Formula; Space group; Case; lab value; Method; Volume per atom [Å³/atom]
Zn0.943Ge0.057Te; F-43m, cubic; random-alloy phase; -; r2SCAN+rVV10; 28.5
NaSn2As2; R-3m, rhombohedral; -; volume 25.55 Å³/atom (diffraction); r2SCAN+rVV10; 25.4
Ni2CoSe4; C2/m, monoclinic; -; -; r2SCAN; 16.7
Cu0.875Ag0.125GaS2; I-42d, tetragonal; random-alloy phase; -; r2SCAN; 18.9